First-principles data

According to r²SCAN+rVV10, Mn<sub>4</sub>HgTe<sub>4</sub> (#129) has an incompressibility of 19 GPa. At the r2SCAN meta-GGA level, Zn<sub>2</sub>AgTlO<sub>4</sub> (#166) shows an incompressibility of 128 GPa. At the r2SCAN meta-GGA level, Laves phase Ni<sub>3</sub>Ti<sub>2</sub>Si shows an incompressibility of 197 GPa. According to r2SCAN meta-GGA, BeHfSi (#194) has an incompressibility of 153 GPa. At the r2SCAN meta-GGA level, SiCN2 (Pmn21) shows an incompressibility of 213 GPa. As measured, TiO2 (Pbcn) has a bulk modulus of 258 GPa (powder). At the r2SCAN meta-GGA level, alpha-PbO2-type titanium dioxide shows an incompressibility of 229 GPa. According to r2SCAN meta-GGA, BaSiP<sub>2</sub>O<sub>8</sub> (#12) has an incompressibility of 90 GPa. At the r2SCAN meta-GGA level, MnRu3Si4 (P1) shows an incompressibility of 203 GPa. At the r2SCAN meta-GGA level, Co2Ni4Ge3 (Pnma) shows an incompressibility of 183 GPa. At the r²SCAN+rVV10 level, AuGeP (Cc) shows an incompressibility of 96 GPa. At the r2SCAN meta-GGA level, Cr<sub>5</sub>Te<sub>6</sub> (#162) shows an incompressibility of 58 GPa. According to r2SCAN meta-GGA, AlBeScC<sub>2</sub> (#156) has an incompressibility of 183 GPa. According to r²SCAN+U+rVV10, NaNi3O6 (I41/amd) has an incompressibility of 142 GPa. According to r2SCAN meta-GGA, Sc<sub>2</sub>Mn<sub>2</sub>Zn<sub>6</sub>Cd<sub>4</sub>LuTl<sub>3</sub>S<sub>18</sub> (#166) has an incompressibility of 62 GPa. At the r²SCAN+rVV10 level, Mn<sub>2</sub>Ba<sub>3</sub>As<sub>2</sub>Te<sub>2</sub> (#62) shows an incompressibility of 35 GPa. At the r2SCAN meta-GGA level, AlGa<sub>6</sub>As<sub>7</sub> (#119) shows an incompressibility of 73 GPa.